Simulation summary

crystal  space group  observed  functional  remark  result
PbLiCsBr4  P21/m  -  r2SCAN+rVV10  -  volume 32.7 Å³/atom
Sr14Sn3P12  R3  -  r2SCAN+rVV10  -  elastic constant (C11) 88.4 GPa; elastic constant (C12) 28.4 GPa; elastic constant (C13) 29.4 GPa; elastic constant (C33) 67.4 GPa; elastic constant (C44) 31.7 GPa; elastic constant (C14) 2.4 GPa
clinohedrite (CaZnSiO4·H2O)  -  -  r²SCAN  -  electrons per atom (filled shells, Zn 3d) 9.9; band centre from the valence band top (filled shells, Zn 3d) -3.94 eV; electrons per atom (filled shells, H 1s) 0.4; band centre from the valence band top (filled shells, H 1s) -6.91 eV; electrons per atom (filled shells, Si 3p) 0.9; band centre from the valence band top (filled shells, Si 3p) -3.66 eV
GdAl2  Fd-3m  C11 161 GPa, C12 34.92 GPa (4 K, measured elastic constants), C44 64.61 GPa (4 K, measured elastic constants)  r²SCAN  -  elastic constant (C11) 177 GPa; elastic constant (C12) 33.8 GPa; elastic constant (C44) 66.4 GPa
Ga2Ru2Ca2C  C2/m  -  r²SCAN  -  shear modulus 37.4 GPa; Young's modulus 96.4 GPa; Poisson ratio 0.29; density 5.59 g/cm³; hydrostatic bulk modulus 74.7 GPa; universal anisotropy index 1.7
TlCs2P  Imm2  -  r2SCAN+rVV10  -  band centre from the valence band top (filled shells, P 3p) -1.12 eV
Hg3NaK4F12  Im-3m  -  r²SCAN  -  volume 17.5 Å³/atom
AuTaTiC  R3m  -  r²SCAN  -  wavelength (dip in reflectance) 520 nm; reflectance (dip in reflectance) 43 %
Ag3LiO2  Ibam  -  r²SCAN  -  mean Bader charge (Li) 0.90 e; mean Bader charge (Ag) 0.45 e; mean Bader charge (O) -1.13 e
CaAgSn3  Cm  -  r²SCAN  -  volume 27.4 Å³/atom
Sn2Ga2S5  Pna21  -  r²SCAN  -  electrons per atom (filled shells, Ga 4s) 1.0; band centre from the valence band top (filled shells, Ga 4s) -7.98 eV; electrons per atom (filled shells, Ga 4p) 1.7; electrons per atom (filled shells, Sn 5s) 1.8; band centre from the valence band top (filled shells, Sn 5s) -5.24 eV; electrons per atom (filled shells, Sn 5p) 1.7
C14H8N2O8  P-1  -  r2SCAN+rVV10  -  electron density of states mass 5.5 m_e; effective density of conduction states at 300 K 3.2e+20 per cm³; distance to the next conduction band 1.07 eV; hole mass 2.7 m_e; hole density of states mass 8.2 m_e; effective density of valence states at 300 K 5.9e+20 per cm³
YPd15Bi4  P4/mmm  -  r²SCAN  -  unscreened plasma energy of free electrons 3.12 eV; least unscreened plasma energy over polarisations 2.01 eV; plasmonic quality −ε1/ε2 at 633 nm 0.15; sunlight absorbed by an opaque piece 40 %; daylight through a 10 nm film 16 %; width of hyperbolic range 0.00 eV
Ir2Rh5Fe2  P-1  -  r²SCAN  -  resistivity times mean free path along worst axis 14.3 ×10⁻¹⁶ Ω m²
Rb2LiUSe4  P2/m  -  r2SCAN+rVV10  -  energy above hull 44 meV/atom; cohesive energy 3.94 eV/atom; density 5.20 g/cm³; formation energy with spin-orbit coupling -1.443 eV/atom
MnSr3Si2O8  P-3m1  -  r2SCAN+U  -  bulk modulus 107 GPa
GaCuNi2  Pmmn  -  r²SCAN  -  field gradient Vzz (Ni) 0.62 ×10²¹ V/m²; field gradient's asymmetry (Ni) 0.61; quadrupole coupling size (Ni) 2.43 MHz; highest NQR line (Ni) 1.29 MHz; field gradient Vzz (Cu) 0.67 ×10²¹ V/m²; field gradient's asymmetry (Cu) 0.21
Pa2GdO6  Immm  -  r²SCAN  -  electrons per atom (filled shells, Gd 5d) 1.1; band centre from the Fermi level (filled shells, Gd 5d) -6.14 eV; electrons per atom (filled shells, Gd 4f) 7.1; band centre from the Fermi level (filled shells, Gd 4f) -5.52 eV; electrons per atom (filled shells, Pa 6d) 1.4; band centre from the Fermi level (filled shells, Pa 6d) -6.74 eV
Pt12NiCo3  P4/mmm  -  r²SCAN  -  net moment 0.68 μB/atom
KYPdCl6  P312  -  HSE  -  theoretical band gap 2.75 eV
PuHCl6  C2/c  -  r2SCAN+rVV10  -  energy above hull 112 meV/atom; cohesive energy 3.16 eV/atom; density 3.39 g/cm³; formation energy with spin-orbit coupling -1.452 eV/atom
AlMgLa2Se5  Cmc21  -  r2SCAN+rVV10  -  resistivity times mean free path along worst axis 744 ×10⁻¹⁶ Ω m²
Ga6PdRuBa2  R-3m  -  r²SCAN  metallic, and in good metals electrons carry most of the heat  bulk over shear modulus 2.03; longitudinal sound speed 4.30 km/s; transverse sound speed 2.34 km/s; mean sound speed 2.61 km/s; Debye temperature 276 K; minimum lattice thermal conductivity 0.63 W/(m K)
PtTbGe  Pnma  -  r²SCAN  -  resistivity times mean free path along worst axis 25.3 ×10⁻¹⁶ Ω m²